formula  space group  system  functional  remark  static dielectric constant  expt.
PbSb2O6-type calcium metaantimonate  P3̄1m  -  GGA-PBE  -  10  -
SrF2  Pnma  +3.6% shear strain between [001] and [010]  GGA-PBE  -  11  SrF2 (Fm-3m): static permittivity = 6.46 (at 300 K, by the method of substitution, on single crystals)
2H-stannic sulfide  -  +1.6% biaxial strain in the (0001) plane  PBE+D3(BJ)  doubtful  16  unstrained SnS2 (P-3m1): static permittivity = 6.2 (along c)
AlBN₂  Cm  -  GGA-PBE  -  11  -
ordered TiPtGe₀.₅Si₀.₅  P4̄m2  -0.75% biaxial strain in the (001) plane  GGA-PBEsol  doubtful  23  -
MgO  P42/mnm  on the lattice of ZnO  LDA  -  5  unstrained MgO (Fm-3m): static permittivity = 10 (298 K)
ordered NaCl₀.₈Br₀.₂  R3̄m  -2.25% biaxial strain in the (0001) plane  GGA-PBEsol  -  6  -
ordered Ga₀.₂₅Al₀.₇₅N  P3m1  -  GGA-PBEsol  -  9  -
HfPtSi  F4̄3m  +1% biaxial strain in the (110) plane  GGA-PBE  -  20  -
sodium iodide (NaI)  Fm3̄m  -  GGA-PBE  -  8  static permittivity = 7.46 (NaCl structure, 350 K)
ordered In₀.₅Ga₀.₂₅Al₀.₂₅P  Cm  -  r²SCAN  -  12  -
ScInN2  R-3m  +3% uniaxial strain along [0001], other dimensions held  r²SCAN  -  48  -
LiGaMo₂O₈  P1̄  -3.6% biaxial strain in the (010) plane  GGA-PBEsol  -  11  -
B2 common salt  Pm3̄m  -  GGA-PBE  -  21  NaCl (Fm-3m): static permittivity = 5.9
GeSi5N8  I-4  -  GGA-PBEsol  -  10  -
ordered InGa₀.₅Al₀.₅O₃  R3  -  GGA-PBE  -  15  -
YScInN₃  P3m1  -  GGA-PBEsol  -  46  -
Li₃LaPSb  P3m1  -  GGA-PBE  doubtful  29  -
zinc silicon nitride (ZnSiN₂)  R3̄m  -  GGA-PBE  -  54  -
InAlP2  P-4m2  -1% biaxial strain in the (001) plane  GGA-PBEsol  -  12  -
cubic BaZrO3  Pm-3m  -  LDA  -  60  static permittivity = 43 (ceramic, at 1 MHz)
cubic perovskite rubidium trifluorozincate  Pm3̄m  +0.5% biaxial strain in the (111) plane  GGA-PBE  -  10  -
cubic SrSnO3  Pm-3m  -2% uniaxial strain along [001]  GGA-PBE  doubtful  91  unstrained SrSnO3 (Pnma): static permittivity = 12 (ceramic)
WMoSe2Te2  P-6m2  -0.5% biaxial strain in the (0001) plane  PBE+D3(BJ)  doubtful  17  -